Calculated properties

When cubic PuIn3 [No. 221] is calculated with mBEEF, the net magnetization is 0.00 μ_B/atom.
When triclinic C34H42N6NiS4 [No. 2] is calculated with r2SCAN+D3(BJ), the b lattice parameter is 8.159 angstrom, the lattice parameter c is 15.86 angstrom, the density is 1.371 g cm⁻³, the average nearest-neighbor distance is 1.165 angstrom, the shortest Ni–neighbor distance in the first coordination shell is 2.141 angstrom and the longest Ni bond length in the first coordination shell is 2.158 angstrom.
When rhombohedral Pb3ZnS3Se [No. 160] is calculated with DFT-PBEsol, the a-axis lattice constant is 4.036 angstrom, the lattice parameter c is 40.15 angstrom, the density is 7.583 g cm⁻³ and the average nearest-neighbor distance is 2.828 angstrom.
We ran HSE12 on WRh2Co [Ama2] and found that its computed energy gap is 0.00 eV.
When CdF2 [Pnma] (+3% biaxial strain in the (010) plane) is calculated with DFT-PBEsol, the V/N is 12.4 Å3/atom. In experiments on unstrained CdF2 (Fm-3m), the volume is 13.03 Å³/atom (diffraction).
When TiNb2WSe8 [Pmm2] is calculated with HSE06+D3(BJ) (remark: doubtful: it includes the strain energy of another functional's geometry), the enthalpy of formation is -0.90 eV per atom.
We ran optPBE-vdW on rutile germanium dioxide and found that its computed smallest direct gap is 1.194 eV. In the lab, GeO2 (P42/mnm) shows a band gap of 4.6 eV (rutile).
When monoclinic C11H7N [No. 4] ((001) in-plane biaxial strain of +2.25%) is calculated with r2SCAN50, the computed energy gap is 5.74 eV.
When HfZrNb2Ga2 [P4/nmm] is calculated with DFT (r2SCAN), the V/N is 18.6 Å3/atom.
When monoclinic SnH7N3O3 [No. 14] is calculated with DFT (r2SCAN), the directional harmonic mean hole mass ⟨1/m_h*⟩⁻¹ is 2.982 mₑ.
We ran r2SCAN+D3(BJ) on rhombohedral Sb4Te3 [No. 166] (under uniaxial strain of +1.2% in the [0001] direction) and found that its a-axis lattice constant is 4.289 angstrom, its lattice parameter c is 85.08 angstrom, its density is 6.395 g cm⁻³, its average nearest-neighbor distance is 2.999 angstrom, its shortest Sb–neighbor distance in the first coordination shell is 2.912 angstrom and its longest Sb bond length in the first coordination shell is 3.172 angstrom. As measured, unstrained Sb4Te3 (R-3m) has a = 4.275, c = 83.564 Å (293 K, diffraction).
We ran rVV10 on triclinic C8H24Cl2CuN4O8 [No. 2] and found that its highest spin magnetic moment among all atomic sites is 0.539 μB.
We ran DFT (LDA) on TiSnTaTe6 [P3m1] (remark: doubtful: it includes the strain energy of another functional's geometry) and found that its enthalpy of formation is -0.31 eV per atom.
When orthorhombic Mn2Ni3Au3 [No. 47] is calculated with DFT (r2SCAN) (remark: doubtful), the electron spin polarization in an energy window around E_F is -30.88 %.
When orthorhombic Ag5Al6 [No. 71] (P = 6 GPa) is calculated with DFT-PBEsol, the a-axis lattice constant is 4.208 angstrom, the b lattice parameter is 6.645 angstrom, the lattice parameter c is 12.47 angstrom, the density is 6.676 g cm⁻³, the average nearest-neighbor distance is 2.635 angstrom and the shortest Al–neighbor distance in the first coordination shell is 2.609 angstrom.
When monoclinic La2Sc4As2S [No. 8] is calculated with WC, the electronic density of states near the Fermi level (within about 0.2 eV) is 1.020 states/eV per atom.
We ran DFT (r2SCAN) on cubic NbCu3 [No. 225] and found that its a-axis lattice constant is 5.946 angstrom, its density is 8.957 g cm⁻³ and its average nearest-neighbor distance is 2.575 angstrom.
We ran r2SCAN+D3(BJ) on monoclinic Mo2WVSe5Te3 [No. 6] (P = 1.5 GPa) and found that its longest V bond length in the first coordination shell is 2.668 angstrom and its ΔV/V_0 is -3.398 %.
When hexagonal niobium monosulfide [No. 187] is calculated with PET-OMat-S (machine-learned potential), the V/N is 15.8 Å3/atom. When it is measured, the volume is 15.55 Å³/atom (diffraction).
We ran DFT-PBEsol on rhombohedral MoWRu6Ge8 [No. 146] and found that its enthalpy of formation is -0.24 eV per atom.
We ran hybrid DFT (HSE06) on orthorhombic Ta3SnSi [No. 65] (remark: doubtful: it includes the strain energy of another functional's geometry) and found that its enthalpy of formation is -0.23 eV per atom.
When monoclinic DyHO2 [No. 11] is calculated with hybrid DFT (HSE06) (remark: doubtful), the computed energy gap is 5.11 eV.
We ran DFT (r2SCAN) on hexagonal ScAl2B6 [No. 191] and found that its electronic density of states near the Fermi level (within about 0.2 eV) is 0.173 states/eV per atom.
We ran optB88-vdW on triclinic C5H7N11O6 [No. 2] (P = 2 GPa) and found that its computed smallest direct gap is 1.688 eV.